First-principles data

NaVSeO4 in P-3m1
functional: PBE+U
E_f: -1.53 eV per atom

Zr₃AlC₂ MAX phase in P6₃/mmc
functional: PET-OMAD-S (machine-learned potential)
E_f: -0.81 eV per atom

HfTi2N3 in I4/mmm
functional: WC
remark: doubtful: it includes the strain energy of another functional's geometry
E_f: -1.86 eV per atom

Cd2Zn5O7 in R3m
functional: vdW-DF-cx
E_f: -1.52 eV per atom

V₃RhB₃ in Cmcm
functional: DFT-PBE
E_f: -0.63 eV per atom

K₅AuPSb in P6₃mc
functional: PET-MAD-S 1.6+D3(BJ) (machine-learned potential)
E_f: -0.56 eV per atom

silicon diselenide in Pa3̄
functional: DFT (LDA)
E_f: -0.08 eV per atom
experiment: SiSe2 (Ibam): formation enthalpy -180 kJ/mol (298 K, thermochemical tables)

spinel CdAl2O4 in Fd-3m
functional: RPBE
E_f: -2.25 eV per atom
experiment: formation enthalpy -1917 kJ/mol (298 K, Kubaschewski's thermochemical tables)

breathing pyrochlore CuInCr₄S₈
functional: rSCAN
remark: doubtful: it includes the strain energy of another functional's geometry
E_f: -0.96 eV per atom

In₄Al₂P₃As₃ in Pmm2
functional: DFT-PBEsol
E_f: -0.28 eV per atom

CsKNiF6 in F-43m
functional: SCAN
E_f: -2.49 eV per atom

Pb2BiPS6 in C2/m
functional: DFT-PBEsol
remark: doubtful: it includes the strain energy of another functional's geometry
E_f: -0.19 eV per atom

TaV₂C₂Si in P3m1
functional: DFT-PBEsol
E_f: -0.58 eV per atom

MgSnAl₄O₈ in F4̄3m
functional: PBE+D3
remark: doubtful: it includes the strain energy of another functional's geometry
E_f: -2.57 eV per atom

Sn₂PbSiO₈ in C2
functional: MACE-MPA-0+D3(BJ) (machine-learned potential)
E_f: -1.80 eV per atom

tetragonal strontium zirconate in I4/mcm
functional: DFT-PBE
E_f: -3.31 eV per atom
experiment: SrZrO3 (Pnma): formation enthalpy -1778.2 kJ/mol, or -3.686 eV/atom (298 K)